Computed values

compound & symmetry & case & method & remark & net moment [μB/atom] & experiment \\
\hline
chromium disulfide & P-3m1, No. 164 & - & PBE & - & 0.7 & - \\
iron monoboride & Pnma, No. 62 & -4.5% uniaxial strain along [100] & PBE & - & 0.5 & unstrained FeB (Pnma): saturation moment per atom 0.56 μB (extrapolated to 0 K) \\
Nb2V2Pt4O13 & Imm2, No. 44 & - & PBE+U & - & 0.0 & - \\
L10 FePt & P4/mmm, No. 123 & -4.5% biaxial strain in the (110) plane & PBE & not the ground state & 0.0 & unstrained FePt (P4/mmm): net moment 1.7 μB/atom \\
LiCrS2 & C2/m & +0.8% biaxial strain in the (001) plane & HSE06 & - & 0.0 & - \\
NbRuSr2O6 & I4/m, No. 87 & +1.6% biaxial strain in the (001) plane, other dimensions held & PBEsol & - & 0.1 & - \\
Al2TiLa3O9 & P4/mmm, No. 123 & - & PBE & - & 0.0 & - \\
Co8NbTa2Ti & R3m, No. 160 & - & r2SCAN+rVV10 & - & 0.9 & - \\
CrTi6C4Nb & P-6m2, No. 187 & - & PBE & - & 0.2 & - \\
Ni6OF11 & Amm2 & - & r²SCAN & - & 0.1 & - \\
LiMg6FeO8 & P4/mmm & - & PBE & - & 0.2 & - \\
SnFe2PbO6 & R3, No. 146 & - & PBE+U & - & 0.0 & - \\